Computed values

Formula & Space group & Case & Method & Result & measured \\
\hline
HfZrTiSe$_{6}$ (hafnium zirconium titanium selenide) & - & point defect In$_{Ti}$ in a sheet, substitution level 1/4 & DFT (PBEsol) & lattice parameter a 6.341 Å; geometric thickness (center to center of the outermost atoms) 3.283 Å; average of the 6 shortest interatomic distances from the doping site 2.753 Å; ΔA$_{atom}$/A$_{atom}$ 1.101 % & - \\
Sn$_{3}$GeSi$_{2}$N$_{8}$ & Pm & - & DFT (PBEsol) & lattice parameter a 8.233 Å; unit-cell edge length b 3.176 Å; cell length c 8.263 Å & - \\
MgZnGe$_{2}$O$_{6}$ & R3 & point defect In$_{Zn}$, substitution level 1/4 & DFT (PBEsol) & lattice parameter a 5.020 Å; cell length c 13.97 Å; average of the 3 shortest interatomic distances from the doping site 2.103 Å; change in cell volume per atom 3.147 % & - \\
Sn$_{2}$GeSi$_{3}$N$_{8}$ & C2 & point defect Al$_{Si}$ (site 1 of 2), substitution level 1/6 & DFT (PBE) & lattice parameter a 9.806 Å; unit-cell edge length b 6.904 Å; cell length c 6.902 Å; average of the 4 shortest interatomic distances from the doping site 1.880 Å; change in cell volume per atom 1.667 % & - \\
ZrVN$_{2}$ (zirconium vanadium nitride) & P$\bar{3}$m1 & point defect Nb$_{Zr}$, -4.5% biaxial strain in the (0001) plane (indexed on the ordered cell), 1 in 9 & DFT (PBEsol) & lattice parameter a 2.804 Å; cell length c 5.655 Å; average of the 6 shortest interatomic distances from the doping site 2.250 Å; change in cell volume per atom -0.251 % & - \\
Sn$_{3}$S$_{4}$Se$_{2}$ & - & 2D slab & DFT (PBEsol) & lattice parameter a 3.700 Å; unit-cell edge length b 19.20 Å; geometric thickness (center to center of the outermost atoms) 3.111 Å & - \\
In3PAs2 & Pmm2 & Ge substituting for P, 1 in 4 & DFT (r2SCAN) & lattice parameter a 4.292 Å; unit-cell edge length b 12.92 Å; cell length c 6.019 Å; average of the 4 shortest interatomic distances from the doping site 2.610 Å; change in cell volume per atom 0.991 % & - \\
HfTiN$_{2}$ (hafnium titanium nitride) & P4/mmm & - & DFT (PBE) & lattice parameter a 3.127 Å; cell length c 4.404 Å & - \\
InP (indium phosphide) & - & - & DFT (LDA) & lattice parameter a 5.826 Å; density 4.896 g/cm³; avg. NN distance r$_{NN}$ 2.523 Å; avg. distance from P to its 4 NNs 2.523 Å & a = 5.87 Å (300 K), density 4.79 g/cm³ (theoretical density) \\
HfSSe & P2/m & - & PBE+D3(BJ) & lattice parameter a 5.957 Å; unit-cell edge length b 3.657 Å; cell length c 6.320 Å; density 6.985 g/cm³; avg. NN distance r$_{NN}$ 2.580 Å; conventional unit-cell parameter β 91.20 degrees & - \\
MnZrO3 & R3c & Bi substituting for Mn, 1 in 8 & DFT (PBE) & lattice parameter a 5.478 Å; cell length c 14.54 Å; average of the 6 shortest interatomic distances from the doping site 2.395 Å; change in cell volume per atom 2.537 % & - \\
Pb$_{5}$Sn$_{3}$Se$_{8}$ (lead tin selenide) & P2/m & - & DFT (PBEsol) & lattice parameter a 8.546 Å; unit-cell edge length b 6.065 Å; cell length c 9.529 Å & - \\
TiWSi4 & F222 & - & DFT (PBEsol) & lattice parameter a 4.648 Å; unit-cell edge length b 8.186 Å; cell length c 8.536 Å & - \\
HfTiN (hafnium titanium nitride) & Pmn2$_{1}$ & - & DFT (PBEsol) & lattice parameter a 3.120 Å; unit-cell edge length b 5.149 Å; cell length c 5.069 Å; density 9.804 g/cm³; avg. NN distance r$_{NN}$ 2.123 Å; minimum nearest-neighbour distance 2.082 Å & - \\
In$_{3}$Ga$_{5}$Sb$_{8}$ (indium gallium antimonide) & Pm & point defect Au$_{Ga}$ (site 4 of 5), substitution level 1/10 & DFT (PBE) & lattice parameter a 7.818 Å; unit-cell edge length b 4.477 Å; cell length c 15.02 Å; average of the 4 shortest interatomic distances from the doping site 2.722 Å; change in cell volume per atom -0.150 % & - \\
AuTlI$_{4}$ (gold thallium iodide) & P2$_{1}$/c & - & rev-vdW-DF2 & lattice parameter a 8.230 Å; unit-cell edge length b 4.939 Å; cell length c 13.90 Å; density 6.240 g/cm³; avg. NN distance r$_{NN}$ 2.806 Å; conventional unit-cell parameter β 121.1 degrees & - \\
TaW$_{2}$MoS$_{8}$ (tantalum tungsten molybdenum sulfide) & Pmm2 & point defect Nb$_{W}$ (site 1 of 2), with 12.5% niobium & r²SCAN+D3(BJ) & lattice parameter a 3.225 Å; unit-cell edge length b 12.21 Å; cell length c 5.587 Å; average of the 6 shortest interatomic distances from the doping site 2.454 Å; change in cell volume per atom 0.419 % & - \\
TiNiSi$_{4}$ (titanium nickel silicide) & R$\bar{3}$m & - & DFT (PBE) & lattice parameter a 3.672 Å; cell length c 22.91 Å & - \\
alpha-AlH$_{3}$ & - & - & DFT (PBEsol) & lattice parameter a 4.314 Å; cell length c 11.76 Å; density 1.577 g/cm³; avg. NN distance r$_{NN}$ 1.725 Å; minimum nearest-neighbour distance 1.725 Å & a = 4.449, c = 11.804 Å (α), density 1.48 g/cm³ \\
TiSiO$_{4}$ & P2/c & point defect N$_{O}$ (next to 2 Si and 1 Ti), with 12.5% nitrogen & DFT (PBEsol) & lattice parameter a 5.197 Å; unit-cell edge length b 5.202 Å; cell length c 5.171 Å; average of the 3 shortest interatomic distances from the doping site 1.892 Å; change in cell volume per atom 1.482 % & - \\
HfZr4TiN6 & Cm & C substituting for N (site 3 of 6), 1 in 18 & DFT (r2SCAN) & lattice parameter a 12.15 Å; unit-cell edge length b 3.149 Å; cell length c 7.691 Å; average of the 6 shortest interatomic distances from the doping site 2.277 Å; change in cell volume per atom 0.456 % & - \\
monoclinic Ga$_{2}$Se$_{3}$ & - & - & DFT (r2SCAN) & lattice parameter a 6.724 Å; unit-cell edge length b 11.82 Å; cell length c 6.693 Å; conventional unit-cell parameter β 108.6 degrees & a = 6.661, b = 11.652, c = 6.649 Å (X-ray powder diffraction, on the paper's own axes) \\
Ta2AgAl5 & P4/mmm & Ga substituting for Al (next to 2 Ag, 6 Al and 4 Ta), 1 in 20 & DFT (PBEsol) & lattice parameter a 3.880 Å; cell length c 8.575 Å; change in cell volume per atom -0.063 % & - \\
InGaSeTe & - & 2D slab & DFT (PBEsol) & lattice parameter a 4.009 Å; avg. NN distance r$_{NN}$ 2.618 Å; geometric thickness (center to center of the outermost atoms) 5.199 Å; avg. distance from Se to its 3 NNs 2.547 Å & - \\